Calculated properties

At the DFT-PBEsol level, a (112̄0)-oriented surface of ordered Ta₀.₅Nb₀.₅C in P6̄m2 (7.4 Å thick film) shows an E_vac − E_F of 4.18 eV. According to DFT-PBEsol, the (010) surface of Bi3Sb in Cm (4.5 Å film) has an E_vac − E_F of 4.30 eV. According to DFT (r2SCAN), a (112̄0)-oriented surface of η-Hf₃N₂ (8.0 Å thick film) has an E_vac − E_F of 3.23 eV. At the DFT-PBE level, a (112̄0)-oriented surface of Cu₃Zn in R3̄m (5.1 Å thick film) shows an E_vac − E_F of 4.33 eV. According to PBE+D3(BJ), an atomically thin sheet of HfSTe in P3m1 (5L) (remark: doubtful) has an E_vac − E_F of 4.81 eV. At the vdW-DF-C09 level, an atomically thin sheet of LaTe₃ in Cmcm (2L) shows an E_vac − E_F of 5.32 eV. Measurements on LaTe3 (Cmcm) find a work function of 4.7 eV (film, 20 nm, (010) face, Kelvin probe force microscopy immediately after exfoliation). According to revPBE, a (1 1 0)-oriented surface of LiAg₂Ga in Fm3̄m (9.0 Å thick film) has an E_vac − E_F of 3.97 eV. According to DFT-PBE, a (1 0 0)-oriented surface of ordered PdGe₀.₅Si₀.₅ in Pmn2₁ (3.5 Å thick film) has an E_vac − E_F of 4.71 eV. At the WC level, a (11-20) film of WP (about 10 Å thick) shows an E_vac − E_F of 4.78 eV. According to DFT-PBEsol, a Bi substitutional on Se (Bi_Se) (site 3 of 5) in a sheet of Sn₃SSe₅ (substitution level 1/15) (remark: doubtful) has an E_vac − E_F of 5.16 eV. At the DFT-PBEsol level, a film, in (111) orientation, of Mo (approximately 10 Å thick, with Ag on the outermost Mo sites) shows an E_vac − E_F of 4.22 eV. According to DFT-PBEsol, a film, in (001) orientation, of Cu₃Al₂ (approximately 10 Å in thickness, {103}-oriented in the parent tetragonal frame, tin in place of the outermost aluminum) has an E_vac − E_F of 4.43 eV. At the DFT-PBE level, a (1 0 0)-oriented surface of ThCr2Si2-type BaNi₂As₂ (8.3 Å thick film) shows an E_vac − E_F of 3.69 eV. According to DFT-PBEsol, a (0 0 1)-oriented surface of W₂Mo in Fmmm (20.0 Å thick film) has an E_vac − E_F of 4.89 eV. At the DFT-PBE level, a (112̄0)-oriented surface of CaGa₂As₂ in R3̄m (6.1 Å thick film) (remark: doubtful) shows an E_vac − E_F of 3.94 eV. At the PBE+D3(BJ) level, an atomically thin sheet of HfTiS₂Se₂ in Pm (2L) (remark: doubtful) shows an E_vac − E_F of 5.35 eV. According to DFT (r2SCAN), a (0 1 0)-oriented surface of CoTe₂ in Pnnm (12.4 Å thick film) has an E_vac − E_F of 4.84 eV. At the DFT (LDA) level, an atomically thin sheet of NbMoS₄ in Cm (2L) shows an E_vac − E_F of 6.28 eV. According to DFT (LDA), a (1 0 0)-oriented surface of YRh₂Si₂ in I4/mmm (6.0 Å thick film) has an E_vac − E_F of 4.18 eV. At the r2SCAN+rVV10 level, a (0 1 0)-oriented surface of HfTiN in Cmmm (7.5 Å thick film) shows an E_vac − E_F of 3.65 eV. According to WC, a (0 0 1)-oriented surface of ZrNi₄As₂ in P4₂/mnm (9.3 Å thick film) has an E_vac − E_F of 4.38 eV. At the DFT (r2SCAN) level, a (112̄0)-oriented surface of BaSi₂ in P6/mmm (12.3 Å thick film) shows an E_vac − E_F of 3.02 eV. At the DFT-PBEsol level, a (0 0 1)-oriented surface of B20 NiSi in P2₁3 (6.8 Å thick film) shows an E_vac − E_F of 4.68 eV. As measured, NiSi (Pnma) has a work function of 4.82 eV. According to DFT-PBEsol, a (1 1 0)-oriented surface of alpha-MoSi₂ (9.0 Å thick film) has an E_vac − E_F of 4.26 eV. When MoSi2 (I4/mmm) is measured, the work function is 4.5 eV. At the DFT-PBEsol level, a film, in (110) orientation, of ScSe (approximately 12 Å thick, with S on the outermost Se sites) shows an E_vac − E_F of 2.76 eV. At the DFT (LDA) level, an atomically thin sheet of VS₂ in R3̄m (2L) shows an E_vac − E_F of 5.76 eV. At the DFT-PBE level, a (1 1 0)-oriented surface of IrCuAl₂ in Cmme (4.3 Å thick film) shows an E_vac − E_F of 4.68 eV. According to DFT (r2SCAN), a film, in (110) orientation, of WGeSi (approximately 14 Å thick, with Sn on the outermost Ge sites) has an E_vac − E_F of 4.47 eV. According to DFT-PBE, a (1 0 0)-oriented surface of BaAl₄ in I4/mmm (6.9 Å thick film) has an E_vac − E_F of 3.63 eV. According to DFT-PBE, a (112̄0)-oriented surface of TiWC in P3m1 (7.5 Å thick film) has an E_vac − E_F of 3.65 eV. At the DFT-PBEsol level, a (0 0 1)-oriented surface of ordered W₀.₅Mo₀.₅ in Imma (13.3 Å thick film) shows an E_vac − E_F of 4.78 eV. At the DFT-PBEsol level, the (0001) surface of Fe2S3 in R-3c (4.6 Å film) (remark: doubtful) shows an E_vac − E_F of 5.53 eV.